Formula & Symmetry & System & Method & Remark & Result & experiment \\
\hline
amorphous SiO2 after drying, with exposed, strained Si and a free OH coverage of 1.4 per nm² & - & reaction SiH3Cl → SiH3* + Cl* (opening one of the surface's Si-O bonds), 1.45 nm² cell & r2SCAN+rVV10 & an unconfirmed saddle; one patch of a glass that a learned potential made; the slab has a lower form & dTS(Si–O) of the bond formed in the reaction 2.06 angstrom; dTS(Cl–Si) of the bond formed in the reaction 2.25 angstrom; Si–Cl separation at the saddle point for the bond that breaks 2.22 angstrom; O–Si separation at the saddle point for the bond that breaks 1.84 angstrom; lower bound for the imaginary normal-mode frequency of the first-order saddle point 105 cm^-1 & - \\
two-atom system of uncharged He and Ca in free space & - & lowest electronic state found, classical scattering by the repulsive part of the potential, by centre-of-mass energy & scalar-relativistic CCSD(T) & not checked against measurements & diffusion cross section at 100 eV 1.32 Å²; diffusion cross section at 300 eV 0.586 Å²; diffusion cross section at 1000 eV 0.207 Å²; diffusion cross section at 3000 eV 0.0620 Å² & - \\
amorphous HfO2 with 6.7 OH per nm² & - & reaction C6H5S* + H2O → PhSH + OH* at a full inhibitor layer of benzenethiol (bound by PhSH + OH* → C6H5S* + H2O; 4.2 per nm²), 1.19 nm² cell, gas at 10 Pa & transition-state theory on rev-vdW-DF2//r2SCAN+rVV10 & r2SCAN+rVV10 missed its lab check on layers' densities and losses; one patch of a glass that a learned potential made; with estimated vibrations & Arrhenius desorption energy E_des of the gaseous product, T = 250 °C 0.63 eV; log10 of the first-order rate constant for desorption of the gaseous product in s⁻¹ at 250 °C 10.8 & - \\
H at an interstitial site in amorphous In-Ga-Sn oxide (In:Ga:Sn = 4:1:1 at. ratio) & - & 155-atom sample no. 1 & HSE06 + transition-state theory with r2SCAN prefactors & a learned potential made the glass; the activation energy is too high, to judge by measurements & effective activation energy of defect diffusion, charge state +1, 100 to 400 °C 1.30 eV; log10 of the diffusion prefactor in cm²/s (charge +1, 100 to 400 °C) -1.9 & - \\
amorphous form of InGaZnO4 & - & O atom (bonded to 2 In and 1 Ga; 2.60 Å from the defect) at an O vacancy (charge +2; the missing O was bonded to 3 In and 1 Zn; nearest metals In at 2.1 Å, Zn at 2.2 Å, In at 2.4 Å, In at 2.9 Å and Ga at 3.0 Å) & DFT-r2SCAN & such values missed their lab check; a learned potential made the glass & ¹⁷O NMR quadrupolar coupling parameter C_Q 6.20 MHz; η (EFG) 0.13 & - \\
4H-silicon carbide & - & Cr_Si center, 4H polytype, charge -2, spin 2, on the quasi-cubic site of Si, about C3v symmetry, nucleus: Si with 4 C at 1.83 to 1.91 Å, 3.07 Å from the atom with the most spin, mean of 3 alike & DFT-HSE06 & the isotropic part lacks core polarization & eigenvalue of A(²⁹Si) closest to zero -5.02 MHz; ²⁹Si A-tensor principal component of second-largest magnitude -5.10 MHz; largest-magnitude principal component of A(²⁹Si) -7.14 MHz & - \\
gaseous Sb(OH) & - & name: hydroxoantimony & CCSD(T)//ωB97X-D3(BJ) & not checked against measurements & vertical ionization potential 8.04 eV; adiabatic ionization energy 7.97 eV; electron affinity at the fixed neutral geometry 0.95 eV; EA_adiab 1.06 eV; vertical detachment energy (VDE) of the anion 1.11 eV & - \\
diamond cubic Si & Fd-3m & Y on Si's site, net spin 0 μB at charge +1 and 1 μB at charge 0 & HISS & this method missed its lab check & donor level (+1/0) above Ev 0.34 eV; donor level (+1/0) below Ec 1.08 eV & - \\
two-atom system of uncharged Si and Mo in free space & - & lowest electronic state found, relative to the separate atoms & scalar-relativistic MP2 & not checked against measurements & V(r = 0.25 Å) 6585.9 eV; V(r = 0.3 Å) 4301.5 eV; V(r = 0.35 Å) 2975.4 eV; V(r = 0.4 Å) 2145.1 eV; V(r = 0.45 Å) 1551.8 eV; V(r = 0.5 Å) 1127.7 eV & - \\
amorphous In-Ga-Zn oxide (In:Ga:Zn = 2:1:1) & - & In atom (bonded to 6 O; 3.77 Å from the defect) at an O vacancy holding one H (charge +1; as H on metal; the missing O was bonded to 2 In and 1 Ga; nearest metals In at 2.1 Å, In at 2.1 Å, Ga at 2.8 Å, Zn at 3.7 Å and Ga at 3.9 Å) & DFT-r2SCAN & such values missed their lab check, which had only other elements; a learned potential made the glass; includes a lasting rearrangement of the glass & ¹¹⁵In NQCC (C_Q) 152 MHz; η (EFG) 0.52 & - \\
a-InGaZnO (In:Ga:Zn = 2:2:1) & - & Zn atom (bonded to 4 O at 1.89 to 2.08 Å), defect-free, quenched sample 2 & DFT-r2SCAN & such values missed their lab check; a learned potential made the glass & ⁶⁷Zn NMR quadrupolar coupling parameter C_Q 23.0 MHz; η (EFG) 0.42 & - \\
Magnéli phase tetravanadium heptoxide & - & - & rev-vdW-DF2 & not checked against measurements; open d shells are described poorly without a U & enthalpy of formation -2.50 eV per atom & formation enthalpy -2692 kJ/mol (powder, 298.15 K, combustion calorimetry) \\